At the HSE03 level, a two-dimensional structure of Sn2ZrHfSe8 (+2.4% uniaxial strain in its plane, at right angles to a shortest lattice vector) (remark: doubtful: the step to a band edge, which was taken from another method's bands, may not hold here) shows a work function of 6.1 eV.

At the HSE06@PBE level, ordered Sn0.5Ge0.5N (Ima2, No. 46) (+3.6% shear strain between [001] and [100]) shows a computed band gap of 1.1 eV.

At the DFT-PBEsol level, Sn2NaAsBr2 (P-6m2, No. 187) (remark: without LO-TO splitting) shows a top optical phonon of 175 cm⁻¹.

At the MACE-MPA-0 (machine-learned potential) level, CdNaSb (Pnma, No. 62) shows a volume of 27 Å³ per atom.

Experimentally, unstrained Nb2C (Mo2C type, P-3m1) has a = 3.122, c = 4.964 Å and a density of 7.85 g/cm³ (x-ray). At the DFT-PBEsol level, niobium hemicarbide (P-3m1, No. 164) (+1.6% biaxial strain in the (0001) plane) shows a lattice constant a of 3.158 Å, a lattice constant c of 4.898 Å, a density of 7.768 g/cm³, a mean distance to the nearest neighbour of 2.194 Å, a shortest distance from Nb to its first shell of neighbours of 2.194 Å and a longest distance from Nb to its first shell of neighbours of 2.194 Å.

At the PBE+D3(BJ) level, Mo2Ta2Se7Te (Pm, No. 6) shows a volume of 21 Å³ per atom.

According to MACE-MPA-0 (machine-learned potential), CuGaAsBr (I212121) has a lowest optical phonon at the zone centre (negative if imaginary) of 15.54 cm⁻¹.

According to DFT-PBE, a two-dimensional structure of VSeTe (+3% uniaxial strain along a shortest lattice vector, other dimensions held) has a largest spin moment on one atom of 1.088 μB, an energy relative to the unstrained cell of 6.482 meV/atom and a uniaxial stress, positive in tension of 1.984 N/m.

According to DFT-PBE, PbZnTe2 (R-3m) has a density of states within about 0.2 eV of the Fermi level of 0.175 states/eV per atom and a mean Fermi velocity of 5.475 10⁵ m/s.

At the MACE-MPA-0 (machine-learned potential) level, TaGaBa4O8 (C2/m, No. 12) (remark: without LO-TO splitting) shows a top optical phonon of 677 cm⁻¹.

According to DFT-r2SCAN, NiAs-type platinum monobismuthide (P6_3/mmc, No. 194) (remark: without LO-TO splitting) has a top optical phonon of 166 cm⁻¹.

According to DFT-HSE06, a two-dimensional structure of SnZrS2Se2 (remark: doubtful: the step to a band edge, which was taken from another method's bands, may not hold here) has a computed smallest direct gap of 0.872 eV.

At the DFT-PBE level, GaAlO3 (R3m) shows a volume of 10 Å³ per atom.

According to DFT-PBEsol, Pb3ZrTi2O9 (Pm) has a lattice constant a of 5.785 Å, a lattice constant b of 3.967 Å, a lattice constant c of 8.938 Å, a density of 8.003 g/cm³, a mean distance to the nearest neighbour of 2.024 Å and a β of the conventional cell of 105.5 °.

In the lab, MoP (P-6m2) shows a density of 7.34 g/cm³. According to DFT-PBEsol, molybdenum monophosphide (P6_3/mmc, No. 194) (started as P63/mmc) has a lattice constant a of 3.202 Å, a lattice constant c of 12.73 Å, a density of 7.455 g/cm³, a mean distance to the nearest neighbour of 2.436 Å and a shortest distance from Mo to another atom of 2.432 Å.

Measurements on GeO2 (P42/mnm) find a volume of 9.21 Å³/atom (diffraction). According to MACE-MPA-0 (machine-learned potential), germanium(IV) oxide (C222_1, No. 20) has a volume of 17 Å³ per atom.

At the DFT-PBE level, D023-ZrGa3 (I4/mmm) shows a density of states within about 0.2 eV of the Fermi level of 0.235 states/eV per atom.

According to DFT-r2SCAN, TiPbSb2 (R3m, No. 160) has a computed band gap of 0.0 eV.

According to DFT-PBEsol, Co7Mn (P4/mmm, No. 123) has a density of states within about 0.2 eV of the Fermi level of 1.496 states/eV per atom, a spin polarisation near the Fermi level of -19.58 % and a largest spin moment on one atom of 1.648 μB.

At the Stillinger-Weber (force field) level, Cd4Zn3Te7 (Imm2) shows a volume of 31 Å³ per atom.

According to DFT-PBEsol, ordered Mg0.4Hg0.6Se (Imm2, No. 44) (remark: doubtful: the gap is so narrow that the bands may be inverted) has a mean electron mass of 0.04 electron masses.

According to DFT (LDA), Si3C (P3m1, No. 156) has an energy of formation of 0.3 eV per atom.

According to revTPSS, YScIn2N4 (Cm) (-2% biaxial strain in the (100) plane) has a computed smallest direct gap of 1.342 eV.

At the DFT-PBEsol level, GeSi3 (P2/m) (+2.4% biaxial strain in the (001) plane) (remark: doubtful: the gap is so narrow that the bands may be crossed or inverted) shows a computed band gap of 0.1 eV.

At the DFT-PBE level, CdPbSSe (R3m, No. 160) (+2% uniaxial strain along [0001]) shows a volume of 25 Å³ per atom.

According to DFT-PBEsol, HgSnSe2 (P-4m2, No. 115) has a computed band gap of 0.0 eV.

According to DFT-PBE, CrTiN2 (P3m1, No. 156) (-1.5% uniaxial strain along [0001]) has a computed band gap of 0.0 eV.

At the EAM (force field) level, Fe2Co3Pd3 (P-4m2) shows an elastic constant C44 of 85.08 GPa and a Poisson's ratio (Hill average) of 0.362.

At the PBE+U level, LiPt2CrO4 (P4/nmm) shows a volume of 13 Å³ per atom.

At the DFT-PBE level, VTiC (P3m1, No. 156) shows a volume of 12 Å³ per atom.

At the DFT (LDA) level, NiMnS2 (Fd-3m, No. 227) shows a density of states within about 0.4 eV of the Fermi level of 0.750 states/eV per atom, a spin polarisation near the Fermi level of -11.37 %, a largest spin moment on one atom of 3.063 μB and an energy relative to the R-3m order of 2.038 meV/atom.

At the DFT-r2SCAN level, Cu8Ag2TaY (R3m, No. 160) (-2% biaxial strain in the (0001) plane) shows a density of states within about 0.4 eV of the Fermi level of 0.398 states/eV per atom, an energy relative to the unstrained cell of 10.29 meV/atom and a mean in-plane stress, positive in tension of -5.776 GPa.